compound; space group; case; functional; remark; result; observed
SnSeTe; P-3m1; -3% biaxial strain in the (0001) plane; HISS; -; calculated band gap 0.00 eV; -
TiV2C2; R-3m; -; DFT-PBEsol; -; bulk modulus 239 GPa; -
wurtzite GaSb; P63mc; -; DFT (r2SCAN); -; volume 28.8 Å³/atom; -
ordered SrPdSb0.25As0.75; Imm2; -; optB88-vdW; -; volume 25.2 Å³/atom; -
MgGa2SnN4; I-42m; -; WC; doubtful: it includes the strain energy of another functional's geometry; formation energy -0.44 eV/atom; -
Mg3Zn3S4Te2; P3m1; -; MACE-MPA-0 (machine-learned potential); -; "shear modulus (Hill average) 11.98 GPa; Young's modulus (Hill average) 32.90 GPa; elastic constant C11 61.93 GPa; elastic constant C12 32.06 GPa; elastic constant C13 29.12 GPa; elastic constant C33 90.03 GPa"; -
ordered CaZn1.5Cd0.5Se2Te; P1; -; DFT (r2SCAN); -; mean electron effective mass 0.18 m_e; -
MgZn2S3; I-4m2; at 3 GPa; hybrid DFT (HSE06); -; calculated band gap 3.86 eV; -
Zn3CoN; P4/mmm; +2% uniaxial strain along [001]; HSE12s; -; largest spin moment on one atom 2.250 μB; -
B3N2P; Imm2; +1.2% biaxial strain in the (100) plane; DFT-PBEsol; -; "lattice constant a 2.763 Å; lattice constant b 8.498 Å; lattice constant c 3.987 Å; density 3.243 g/cm³; mean distance to the nearest neighbour 1.657 Å; shortest distance from P to its first shell of neighbours 1.857 Å"; -
Ti2NbSn; Cmcm; -; DFT-PBEsol; -; "density of states within about 0.2 eV of the Fermi level 0.905 states/eV per atom; shear modulus (Hill average) 60.15 GPa; Young's modulus (Hill average) 157.6 GPa; Poisson's ratio (Hill average) 0.310; longitudinal speed of sound in a polycrystal 5.476 km/s; transverse speed of sound in a polycrystal 2.872 km/s"; -
CoNi3Ga4Ge4; I-42m; -2.4% uniaxial strain along [110]; DFT (r2SCAN); -; "density of states within about 0.4 eV of the Fermi level 0.452 states/eV per atom; energy relative to the unstrained cell 4.611 meV/atom; uniaxial stress, positive in tension -4.077 GPa"; -
BaAu2O4; I41/a; +2.4% uniaxial strain along [001]; PET-OMAD-S+D3(BJ) (machine-learned potential); -; "energy relative to the unstrained cell 4.036 meV/atom; uniaxial stress, positive in tension 3.814 GPa"; -
Ti5Rh; P4/mmm; -; DFT-PBEsol; -; volume 15.8 Å³/atom; -
RbCsIn2Se4; P-6m2; -; DFT (r2SCAN); -; formation energy -1.03 eV/atom; -
Li2GeF6; P-31m; -; revTPSS; -; calculated band gap 6.05 eV; -
Ca2ZnNAs; P21/m; -; DFT-PBEsol; -; "transverse speed of sound in a polycrystal 3.147 km/s; elastic Debye temperature 388.7 K"; -
Ag2Se; Pnma; -; DFT-PBEsol; -; volume 19.4 Å³/atom; Ag2Se (P212121): volume 19.80 Å³/atom (diffraction)
CaMgTl2BrCl5; P1; at 2 GPa; DD-r2SCANH; -; calculated smallest direct gap 5.591 eV; -
ZrTiMoCu; F-43m; -; EAM (force field); -; bulk modulus 131 GPa; -
MgLa2GaN; P4/mmm; -; r2SCAN+D3(BJ)-ATM+SOC; -; volume 22.5 Å³/atom; -
TaTiSiC3; P3m1; -; DFT-PBEsol; -; formation energy -0.04 eV/atom; -
rock-salt ZnO; Fm-3m; -1% uniaxial strain along [111]; r2SCAN+D4; -; static dielectric constant 22.9; unstrained ZnO (P63mc): static permittivity 8.75
In3YSb2S6; Cm; -; DFT-PBEsol; doubtful; "mean electronic relative permittivity 15.25; long-wavelength refractive index (mean over directions) 3.905"; -